First-principles data

DFT (PBEsol) run on β-cristobalite SiO2 (I-42d), +4.5% biaxial strain in the (100) plane finished: cell volume per atom = 16.9 Å^3/atom [observed: unstrained SiO2 (P3221): volume 13.03 Å³/atom (diffraction)]
DFT (PBEsol) run on hexagonal F1 Se1 Y1 (P63mc) finished: cell volume per atom = 20.4 Å^3/atom [observed: F1 Se1 Y1 (Pnma): volume 21.28 Å³/atom (diffraction)]
r2SCAN+D3(BJ) run on rhombohedral P (R-3m), at 2 GPa finished: cell volume per atom = 22.1 Å^3/atom [observed: P (Cmce) at ambient pressure: volume 19.03 Å³/atom (293 K, diffraction)]
r2SCAN meta-GGA run on B1 YSe finished: cell volume per atom = 23.9 Å^3/atom [observed: volume 23.19 Å³/atom (diffraction)]
AM05 run on In3Al2AsSb4 (R3m), at 2 GPa finished: cell volume per atom = 30.2 Å^3/atom
PBEsol+SOC run on L12 TaRh3 (Pm-3m) finished: cell volume per atom = 14.2 Å^3/atom [observed: volume 14.38 Å³/atom (diffraction)]
SCAN run on tetragonal Ag1 Al1 Ga1 Ni1 (P4mm) finished: cell volume per atom = 13.8 Å^3/atom
HSE06 hybrid DFT run on tetragonal Hf1 Pd6 Ti1 Zn4 (I4/mmm) finished: cell volume per atom = 15.0 Å^3/atom
DFT-LDA run on monoclinic Al1 Cs2 Sc1 Te4 (C2) finished: cell volume per atom = 39.1 Å^3/atom
DFT-LDA run on trigonal Mo1 Ta5 (P-3m1) finished: cell volume per atom = 16.9 Å^3/atom
PET-OMAD-S (machine-learned potential) run on Mg2SrS3 (P-3m1) finished: cell volume per atom = 20.2 Å^3/atom
r2SCAN meta-GGA run on monoclinic C2 Na1 S2 (C2/m) finished: cell volume per atom = 20.2 Å^3/atom
SCAN run on rhombohedral Ba1 Ca1 F2 (R-3m) finished: cell volume per atom = 26.1 Å^3/atom
PET-OMAD-S (machine-learned potential) run on Sr2Mg2SiGe (P4mm), -0.75% uniaxial strain along [110] finished: cell volume per atom = 25.2 Å^3/atom
HSE06 hybrid DFT run on WMoSi2 (P4mm) finished: cell volume per atom = 13.8 Å^3/atom
PET-OMat-S (machine-learned potential) run on monoclinic Al1 In1 N4 Sc2 (Cm) finished: cell volume per atom = 11.2 Å^3/atom
r2SCAN meta-GGA run on monoclinic Ba2 Ca1 Mg1 Se6 Zn2 (C2/m) finished: cell volume per atom = 26.5 Å^3/atom
DFT (PBEsol) run on VB3 (R-3m) finished: cell volume per atom = 8.2 Å^3/atom
MACE-MPA-0 (machine-learned potential) run on Al (R-3m) finished: cell volume per atom = 16.5 Å^3/atom [observed: Al (Fm-3m): volume 16.60 Å³/atom (diffraction)]
MACE-MPA-0 (machine-learned potential) run on rhombohedral C2 Ti3 (R-3m) finished: cell volume per atom = 12.3 Å^3/atom
DFT (PBEsol) run on tetragonal Cl5 Cs2 Ga1 (I4mm) finished: cell volume per atom = 33.3 Å^3/atom
DFT (PBEsol) run on orthorhombic C1 Ru2 (Pnnm) finished: cell volume per atom = 11.1 Å^3/atom
SevenNet-l3i5 (machine-learned potential) run on tetragonal Ag1 Ga1 Mn2 Te4 (I-42m) finished: cell volume per atom = 32.0 Å^3/atom
DFT (PBEsol) run on monoclinic Cd1 Mg3 O2 S2 (C2) finished: cell volume per atom = 17.1 Å^3/atom